Computed values

trigonal Ga2AlP3 (P3m1), V_Ga^0 (site 1 of 2), 24 atoms per supercell by PBEsol (remark: doubtful) → net spin moment of the cell 0.000 μB, largest spin moment on one atom 0.000 μB
RuPt (P-6m2), (11-20) surface, 8.2 Å film by r2SCAN → density of states within about 0.2 eV of the Fermi level 1.347 states/eV per atom
orthorhombic Be8SbTe7 (Fmm2), near configuration by SCAN (remark: doubtful: it includes the strain energy of another functional's geometry) → interaction energy of the pair (negative for attraction) -0.165 eV
trigonal YScInN3 (P3m1), Sr_Y, 1 of 4 replaced by PBEsol (remark: doubtful) → net spin moment of the cell 0.171 μB, largest spin moment on one atom 0.014 μB
monoclinic Na2HPO4 (P2_1), N_O (site 4 of 4), 1 of 16 replaced by r2SCAN (remark: doubtful) → largest spin moment on one atom 0.559 μB
monoclinic Nb2Mo2Se5S (Pm) by LAK → density of states within about 0.4 eV of the Fermi level 0.355 states/eV per atom
wurtzite CuCl (P6_3mc), (11-20) face, thickness t = 5.7 Å by MACE-MPA-0 (machine-learned potential) → surface energy -0.06 J/m²
orthorhombic HfZr3O8 (Immm) by PBE → lattice constant a 6.516 Å, lattice constant b 6.920 Å, lattice constant c 6.926 Å
PdAuSn8, (010) film, ca. 12 Å thick, in the ordered crystal's own setting, outermost Sn sites occupied by Ge by rev-vdW-DF2 (remark: doubtful) → density of states within about 0.2 eV of the Fermi level 0.342 states/eV per atom
Ti6CN5 (P-1), F substituting for N (site 1 of 3), 1 in 10 by r2SCAN+SOC → density of states within about 0.4 eV of the Fermi level 0.406 states/eV per atom
HfSeTe (P3m1), sheet, 1 layer by LDA → cleavage energy 0.24 J/m²
orthorhombic TiTaSiGe (Pmmn) by PET-OMat-S (machine-learned potential) → volume 16.0 Å³ per atom
alpha-GeSe, sheet, 1L by SCAN (remark: doubtful) → electron effective mass 0.18 electron masses
CoAg (R-3m), (10-10) surface, 4.6 Å film by PBEsol → work function 4.64 eV
rhombohedral Ag (R-3m), (0001) face, thickness t = 4.7 Å by vdW-DF-cx → density of states within about 0.2 eV of the Fermi level 0.292 states/eV per atom
MgCdTi2O6 (R3), neutral Ti-on-Mg antisite, 40-atom cell by PBEsol → net spin moment of the cell 1.999 μB, largest spin moment on one atom 0.700 μB
rhombohedral BaSrO2 (R-3m), (11-20) face, thickness t = 3.8 Å by r2SCAN → ionization energy 3.25 eV
monoclinic ZrHf2CN2 (C2) by PBEsol (remark: doubtful: it includes the strain energy of another functional's geometry) → energy of mixing from ZrHf2N3 and ZrHf2C3 in the Immm structure -50.45 meV/atom
CuPt-ordered In2SbAs, (11-20) face, thickness t = 4.4 Å by LDA → ionization energy 5.14 eV
HfZr3C3N (R3m) by r2SCAN → lattice constant a 3.301 Å, lattice constant c 32.27 Å
L11 NiCu (R-3m), (11-20) surface, 7.4 Å film by PBEsol → work function 4.63 eV
cubic ZnCd3Se4 (P-43m) by r2SCAN → calculated widest gap near the Fermi level 1.182 eV, calculated gap between filled and empty levels 1.182 eV
wurtzite MgTe (P63mc), (10-10) surface, 11.9 Å film by r2SCAN+D4 → surface energy 0.41 J/m²
monoclinic Hf2TiSe6 (C2/m), sheet, 1L by rev-vdW-DF2 → ionization energy 5.47 eV
CaN2, (100) film, t ≈ 9 Å, outermost Ca atoms replaced with Ba by LDA → density of states within about 0.2 eV of the Fermi level 0.510 states/eV per atom
tetragonal Na4SnS4 (P-42_1c) by WC → calculated smallest direct gap 2.015 eV
triclinic In4Sb4SeSTe10 (P1) by PBE+D3(BJ) → formation energy -0.20 eV per atom
hcp Co (P63/mmc) by PBEsol → density of states within about 0.4 eV of the Fermi level 0.962 states/eV per atom, largest spin moment on one atom 1.655 μB; vs lab value: ordered moment 1.71 μB (powder, for Co)
monoclinic NbWSi4 (C2/m) by PBE → volume 14.2 Å³ per atom
zinc-blende FeN (F-43m), (110) surface, 9.0 Å film by revPBE (remark: doubtful) → work function 4.71 eV
orthorhombic IrPtGe2 (Pmn2_1) by r2SCAN+rVV10 → density of states within about 0.2 eV of the Fermi level 0.137 states/eV per atom
hexagonal Ge3Si (P6_3mc), (10-10) face, H-passivated thin film, t = 3.5 Å by PW91 → ionization energy 4.97 eV